First-principles data

With PBE0@PBE, we obtain for an isolated sheet of Bi₂Te₂Se (both in-plane lattice constants changed by +1.6%) a theoretical VBM–CBM gap of 1.79 eV.
With SevenNet-l3i5+D3(BJ) (machine-learned potential), we obtain for willemite-II Si₃N₄ (biaxial ε_∥ = -0.5%, (111) plane) a mean atomic volume of 9.5 Å³/atom. As measured, unstrained Si3N4 (P63/m) has a volume of 10.40 Å³/atom (295 K, diffraction).
With r2SCAN+rVV10, we obtain for zincblende GeC a mean atomic volume of 11.8 Å³/atom.
With PBE, we obtain for MgFe₆GaGe₅ (P6̄m2) a maximum local spin moment of 1.630 μB.
Calculations on rocksalt CaO (Fm3̄m) with MACE-MPA-0+D3(BJ) (machine-learned potential) yield a mean atomic volume of 13.7 Å³/atom. As measured, it has a volume of 13.92 Å³/atom (298 K, diffraction).
With GFN1-xTB (tight binding), we obtain for diamond-cubic Ge (Fd-3m) a mean atomic volume of 24.4 Å³/atom. Experimentally, it has a volume of 22.64 Å³/atom (298 K, diffraction).
Calculations on WCo₂Al (Fm3̄m) (FM ordering) with LDA yield a net magnetization of 0.35 μ_B/atom.
With PBE, we obtain for CdSnPBi (R3m) a mean atomic volume of 32.3 Å³/atom.